Computed values

r2SCAN gives CsAuO2 (C2/m) an average volume per atom of 20.8 Å³/atom.
HSE06 predicts that GaB4N3P2 (Cm) has an average volume per atom of 9.2 Å³/atom.
optB88-vdW gives CaZn3Al (I4mm) an average volume per atom of 19.0 Å³/atom.
PBEsol+SOC gives rhombohedral AcRhH6 (R-3m) an average volume per atom of 9.6 Å³/atom.
HSE06 predicts that MgTe (P42/mnm) has an average volume per atom of 35.2 Å³/atom. As measured, MgTe (P63mc) has a volume of 33.00 Å³/atom (diffraction).
r2SCAN predicts that rhombohedral SrTaN2 (R-3m) has an average volume per atom of 13.2 Å³/atom.
PET-MAD-S 1.6+D3(BJ) (machine-learned potential) predicts that 1T-HfS2 (+0.75% biaxial strain in the (0001) plane) has an average volume per atom of 22.6 Å³/atom.
HSE06 gives BaGa (R-3m) (+1.5% uniaxial strain along [11-20]) an average volume per atom of 40.3 Å³/atom.
LDA gives monoclinic Ca4SnPbTe6 (C2/m) an average volume per atom of 30.8 Å³/atom.
r2SCAN+D3(BJ) gives tetragonal Sr2CuO4 (I4/mmm) (at 8 GPa) an average volume per atom of 12.1 Å³/atom.
HSE06 gives orthorhombic Ag4Al (Cmmm) an average volume per atom of 18.8 Å³/atom.
PBEsol+U gives monoclinic Li5CuO4 (C2/m) an average volume per atom of 9.6 Å³/atom.
PET-OMat-S (machine-learned potential) predicts that tetragonal MgZnSn2As4 (I-4) (+1% biaxial strain in the (100) plane) has an average volume per atom of 27.7 Å³/atom.
r2SCAN gives orthorhombic CsMg2Cd2As3 (Pmmm) an average volume per atom of 27.5 Å³/atom.
r2SCAN gives orthorhombic Ga2AlBP4 (Amm2) an average volume per atom of 18.1 Å³/atom.
PET-OMat-S (machine-learned potential) gives tetragonal LaYAg2 (P4/mmm) an average volume per atom of 26.1 Å³/atom.
EAM (force field) gives cubic Fe7Pt (Im-3m) an average volume per atom of 11.5 Å³/atom.
rigid-ion Morse (force field) gives cubic SnO2 (Pa-3) an average volume per atom of 11.1 Å³/atom. Experiment gives SnO2 (P42/mnm) a volume of 11.91 Å³/atom (diffraction).
optB88-vdW predicts that Fe2NiSi (F-43m) has an average volume per atom of 11.2 Å³/atom.
optB86b-vdW predicts that orthorhombic ScNi4Pb (Cmmm) has an average volume per atom of 14.9 Å³/atom.
vdW-DF-cx predicts that cubic BeTe (Fm-3m) has an average volume per atom of 19.1 Å³/atom.
r2SCAN gives monoclinic Mg4ZnCdS6 (C2/m) (at 20 GPa) an average volume per atom of 15.1 Å³/atom.
PBEsol predicts that cubic Tl2AgBiCl6 (Fm-3m) has an average volume per atom of 29.2 Å³/atom.
PBEsol+D4 gives tetragonal AlInN2 (P-4m2) (+3% uniaxial strain along [100]) an average volume per atom of 12.7 Å³/atom.
EAM (force field) gives L12 TaCo3 (Pm-3m) (+1.5% biaxial strain in the (001) plane) an average volume per atom of 12.5 Å³/atom. Experimentally, unstrained TaCo3 (Pm-3m) has a volume of 12.36 Å³/atom (diffraction).
PBEsol gives CaMgGa3 (I-4m2) an average volume per atom of 20.3 Å³/atom.
r2SCAN+SOC gives TiTa2Nb2 (C2/m) an average volume per atom of 17.8 Å³/atom.
optPBE-vdW predicts that monoclinic InGa3As3Sb (Pm) has an average volume per atom of 27.2 Å³/atom.
rSCAN predicts that Al2NP (R3m) has an average volume per atom of 14.9 Å³/atom.
r2SCAN+D3(BJ) predicts that Sb2Sc2Se3STe2 (Cm) has an average volume per atom of 27.5 Å³/atom.
LDA gives hexagonal ScMg3 (P63/mmc) an average volume per atom of 21.4 Å³/atom.
vdW-DF-cx predicts that orthorhombic KAuH2 (Immm) has an average volume per atom of 18.3 Å³/atom.